First-principles data

compound, symmetry, case, theory, volume [Å³/atom], observed
chalcopyrite zinc silicon phosphide, -, -, WC, 18.8, -
Sr₆AsN, C2/m, -, PET-MAD-S 1.6 (machine-learned potential), 39.8, -
Cd₄SeO₃, P4̄3m, -, PBEsol+D3, 18.2, -
Pb₄CGe₃, P4̄m2, biaxially strained by -1.5% in the (001) plane, DFT-PBEsol, 27.7, -
EuLaPo₂, P4/mmm, -, DFT (r2SCAN), 37.0, -
TiRhP, P-62m, -, MACE-MPA-0 (machine-learned potential), 13.8, -
iron digermanide, I4/mcm, under 6 GPa pressure, DFT (r2SCAN), 13.6, -
TiGeSi, Cmmm, -, hybrid DFT (HSE06), 15.0, -
In₂RbCsO₄, I4̄, -, DFT-PBEsol, 19.8, -
GaInCuAuSe₄, I4̄, -, optPBE-vdW, 25.9, -
MgAgZn2, P4/mmm, -, SevenNet-0 (machine-learned potential), 16.7, -
aluminum nitride, F4̄3m, biaxially strained by -1.5% in the (001) plane, DFT-PBEsol, 10.3, unstrained AlN (P63mc): volume 10.43 Å³/atom (diffraction)
Mn₂V, I4/mmm, -, optB88-vdW, 11.5, -
Pb₃SeTe₂, Immm, -, DFT (r2SCAN), 33.1, -
HfAg₂Cl₆, R3̄, -, PET-MAD-S 1.6 (machine-learned potential), 25.3, -
Sb₂S₂Te, R3̄m, biaxially strained by +1.5% in the (0001) plane, optB86b-vdW, 27.2, -
lithium borocarbide, P6̄m2, -, hybrid DFT (HSE06), 7.6, -
ZnCuSr, P4/nmm, -, r²SCAN+rVV10, 23.0, -
CdPbCaO₂ICl, Cm, -, MS-B86bl, 24.7, -
ZnPt₃V₂, P4/mmm, -, DFT-PBEsol, 13.9, -
NbCaNO₂, P4mm, -, hybrid DFT (HSE06), 13.7, -
Nb3W, Pm-3n, -, DFT-PBEsol, 17.3, -
In₂BAlAs₄, R3m, -, DFT (r2SCAN), 23.4, -
GaAu₂CaGe, I4mm, -, DFT (r2SCAN), 20.4, -